Computed values

Crystal	Space group	expt.	Theory	Volume [Å³ per atom]
Pb(C3H2O2N3)Br·H2O	Pna2_1, orthorhombic	volume 12.76 Å³/atom (298 K, diffraction)	HSE06	13.3
Ti4CuGa5	P4/m, tetragonal	-	r2SCAN	15.1
Cu2InGaS4	I-42m	-	r2SCANh	19.8
TaVC2	R-3m, rhombohedral	-	r2SCAN	10.1